Calculated properties

formula; space group; system; method; remark; volume [Å3/atom]; observed
Mn₅Rh; P6̄2m; -; HSE; -; 10.7; -
BaAgGe₃; I4mm; -; rev-vdW-DF2; -; 24.2; -
Mo2RhCo; Pmmm; +1.2% uniaxial strain along [001]; GGA-PBEsol; -; 13.5; -
In2GaAlN4; P3m1; -; TM; -; 13.2; -
SnAlF₅; Immm; -; r²SCAN; -; 14.8; -
CsPSSe₂; Immm; -; MS1; -; 36.7; -
CsMgAgS₂; Cmme; +3% (010) biaxial strain; PET-OMAD-S+D3(BJ) (machine-learned potential); -; 25.4; -
V₃C₂Si; P6₃/mmc; -; r²SCAN; -; 10.5; -
TiW₂Sb; P4₂/mmc; -; rev-vdW-DF2; -; 16.9; -
Ba₂HfMnO₆; Fm3̄m; -; r²SCAN; not the ground state; 13.0; -
HfGeTe; P4/nmm; -; AM05; -; 20.9; volume 21.22 Å³/atom (diffraction)
RbLiSnCl₆; P312; +1.6% (0001) biaxial strain; r²SCAN; -; 30.6; -
Sb₂S₂Te; R3̄m; -0.75% (0001) biaxial strain; PBEsol+D3; -; 25.1; -
Mg₂Cd₂HgTe₅; Imm2; +1.6% (100) biaxial strain; r²SCAN; -; 35.3; -
SrVNO₂; P4mm; -; PBEsol+U; -; 12.3; -
NaLi2TaO4; C2/m; -; SevenNet-l3i5 (machine-learned potential); -; 11.3; -
HfO2; P42/nmc; -; r²SCAN; -; 11.1; HfO2 (P21/c): volume 11.53 Å³/atom (diffraction)
RbCsAuBi; Ama2; -; HSE; -; 43.0; -
HfTa₃P₄; Pm3̄m; -; r²SCAN; -; 16.5; -
HfSeS; P3m1; -; r2SCAN+D3(BJ); -; 23.8; -
Sn₄Te₅Se₃; P3m1; -; LDA; -; 27.3; -
NiSi (nickel monosilicide); Immm; -; rev-vdW-DF2; -; 12.5; NiSi (Pnma): volume 12.10 Å³/atom (diffraction)
Ag₃Al; Imm2; -; PET-OMat-S (machine-learned potential); -; 17.1; -
BaSrBiI; R3m; -; HISS; -; 44.2; -